chlorothiazide form I (C7H6O4N3S2Cl): calculated and measured properties

Volume
- experiment: 11.34 Å³/atom (130 K, diffraction)
- calculated, r2SCAN+rVV10: 11.08 Å³/atom
- calculated, SevenNet-l3i5+D3(BJ) (machine-learned potential): 11.12 Å³/atom
- calculated, PET-OMAD-S+D3(BJ) (machine-learned potential): 11.03 Å³/atom
- calculated, HSE06+D3: 11.36 Å³/atom
- calculated, r2SCAN+D3(BJ): 11.18 Å³/atom